{"compound": "TaV4Mo", "space_group": "F-43m", "system": "neutral Ta vacancy, 24-atom cell", "method": "PBEsol", "mean radial shift ⟨Δr⟩ of the defect's first neighbours (negative if inward) [angstrom]": -0.006, "largest displacement of a host atom [angstrom]": 0.110}
{"compound": "rock salt CdO (001) surface", "system": "11.6 Å film", "method": "WC", "mean density of states in a window of roughly ±0.2 eV centred on EF [states/eV per atom]": 0.052}
{"compound": "trigonal Te (0001) surface", "space_group": "P3₁21", "system": "10.0 Å film", "method": "PBEsol+SOC", "work function Φ [eV]": 4.58, "lab value": "Te (A8, P3121): work function 4.76 eV (photoelectric)"}
{"compound": "Ba2TiMnO6", "space_group": "P4/mmm", "method": "PBEsol", "remark": "not the ground state", "D_calc [g/cm^3]": 6.444, "nearest-neighbor distance averaged over all atoms [angstrom]": 2.115, "lattice constant a [angstrom]": 5.547, "c [angstrom]": 3.965, "avg. distance from Ba to its 12 NNs [angstrom]": 2.784}
{"compound": "hcp Ir", "method": "PBE", "volume per atom [Å^3/atom]": 14.6, "lab value": "Ir (Fm-3m): volume 14.15 Å³/atom (diffraction)"}
{"compound": "Si₃CGe₂", "space_group": "I-4m2", "method": "LDA", "remark": "doubtful", "mean density of states in a window of roughly ±0.2 eV centred on EF [states/eV per atom]": 0.086}
{"compound": "BaPbNb₂O₆", "space_group": "Fm-3m", "system": "neutral Pb_{Nb}, 30-atom cell", "method": "PBEsol", "mean radial shift ⟨Δr⟩ of the defect's first neighbours (negative if inward) [angstrom]": 0.232, "largest displacement of a host atom [angstrom]": 0.886}
{"compound": "W₂Ta₂S₃Te₃Se₂", "space_group": "P3m1", "system": "Bi_{Ta} (6-fold site), 12.5% Bi", "method": "rVV10", "lattice constant a [angstrom]": 3.464, "c [angstrom]": 26.82, "average of the 6 shortest interatomic distances from the doping site [angstrom]": 2.963, "volume change per atom [%]": 1.636}